DFT results

Task: estimate the rVV10 result for 1T-palladium diselenide (P-3m1).
Answer: mean atomic volume 21.1 Å3/atom
As measured, PdSe2 (Pbca) has a volume of 21.20 Å³/atom (diffraction).

Q: What does PBEsol give for stannite-type CdCu2SiTe4 (+1.6% uniaxial strain along [110])?
A: The strain-induced change in total energy is 1.107 meV/atom.

Q: What does LDA give for Nb4AsP3 (C2)?
A: The mean atomic volume is 15.8 Å3/atom.

Q: What does revPBE+D3(BJ) give for GaInCu2O4 (P2/m) (-3% uniaxial strain along [100]) (remark: doubtful: the gap is so narrow that the bands may be inverted)?
A: The electron effective mass m* is 0.46 m₀.

Task: estimate the GFN1-xTB (tight binding) result for GaInN2 (P63mc) (at 4 GPa).
Answer: mean atomic volume 13.4 Å3/atom

Q: What does PBE give for lutetium tantalate (P-4m2) (at 10 GPa) (remark: without LO-TO splitting)?
A: The highest optical phonon frequency at Γ is 683 cm-1.

Task: estimate the rSCAN result for Pd2RhFe (Fm-3m).
Answer: density of states within about 0.2 eV of the Fermi energy 1.224 states/eV per atom, average vF 2.549 10⁵ m/s, spin polarization around the Fermi energy -25.74 % and maximum local spin moment 3.445 μ_B

Q: What does PBE give for a sheet of MoReSe4 (-1.6% uniaxial strain in its plane, at right angles to a shortest lattice vector)?
A: The work function Φ is 4.27 eV.